DFT results

| Formula | Space group | Case | observed | Theory | Remark | Result |
|---|---|---|---|---|---|---|
| WMoS4 | P-6m2 | (0001) in-plane biaxial strain of +1.5%, no out-of-plane cell relaxation | - | PBE+D3(BJ) | - | lowest q = 0 optical phonon frequency ν_opt (minus sign if imaginary) 30.39 cm^-1; average high-frequency dielectric constant 12.29; direction-averaged n(0) 3.506 |
| Co4NiSi10 | Immm | pressure: 2 GPa | - | rSCAN | - | electronic density of states near the Fermi level (within about 0.4 eV) 0.269 states/eV per atom |
| rock salt HfC | - | pressure: 5 GPa | HfC (B1, Fm-3m) at ambient pressure: a = 4.648 Å; HfC (cubic, Fm-3m) at ambient pressure: density 12.7 g/cm³ | PBEsol | - | cell length a 4.576 Å; mass per unit volume 13.20 g/cm3; mean nearest-neighbour distance 2.288 Å; minimum first-shell distance around C 2.288 Å; first-shell C bond distance (max.) 2.288 Å; ΔV/V0 -1.866 % |
| alpha-Ta5Si3 | I4/mcm | (110) in-plane biaxial strain of -1% | unstrained Ta5Si3 (I4/mcm): density 13.401 g/cm³ (X-ray); unstrained Ta5Si3 (T1, tetragonal, I4/mcm): a = 9.82 Å | PBE | - | cell length a 6.545 Å; lattice parameter c 11.81 Å; mass per unit volume 12.98 g/cm3; mean nearest-neighbour distance 2.559 Å; minimum first-shell distance around Ta 2.554 Å; first-shell Ta bond distance (max.) 3.194 Å |
| In4Sb3As | Amm2 | - | - | PBE | - | average volume per atom 34.7 Å³/atom |
| Ga3AlN4 | P3m1 | (0001) in-plane biaxial strain of +1% | Ga3AlN4 (alloy, P63mc): band gap 3.95 eV (film, 106 nm, 300 K, spectroscopic ellipsometry) | HSE06@PBE | - | computed direct band gap 3.563 eV |
| 6H-SiC | P63mc | started as P63mc | SiC (3C, F-43m): smallest direct gap 6.0 eV (298 K) | PBEsol+D3(BJ) | - | computed direct band gap 3.018 eV |
| Tl2NiVO4 | Imma | - | - | PBE+U | - | computed E_CBM − E_VBM over the mesh k-points only (may exceed the true Eg, taken as 0 if below 0.1 eV) 0.00 eV |
| Y2In3N5 | Immm | - | - | r2SCAN | doubtful | hole effective mass mh* harmonically averaged over directions 0.499 mₑ |
| Cd3SeTe2 | P3m1 | +2% uniaxial strain along [0001], other dimensions held | - | r2SCAN | - | E_strained − E_unstrained 2.632 meV/atom; uniaxial stress (+ tensile, − compressive) 1.448 GPa |
| NbAsO5 | P4/nmm | - | - | RPBE | - | me* 0.47 mₑ |
| SiSn | P-6m2 | - | - | PBEsol | - | bulk elastic modulus 62 GPa |
| YLuZr2O7 | Imma | - | - | r2SCAN | - | formation energy per atom -3.75 eV atom⁻¹ |
| LaYNb2O8 | P2 | (100) in-plane biaxial strain of +1.5%, no out-of-plane cell relaxation | - | HSE06@PBE | - | computed direct band gap 5.660 eV |
| MgZnGe2O4 | Pm | ordered Pm structure with 42% unlike-atom pairs | - | PBEsol | - | average volume per atom 13.5 Å³/atom |
| RuNbO4 | Cmmm | +2.4% biaxial strain in the (001) plane, other dimensions held | - | PBE | - | mean nearest-neighbour distance 2.041 Å; minimum first-shell distance around Ru 2.058 Å; first-shell Ru bond distance (max.) 2.105 Å |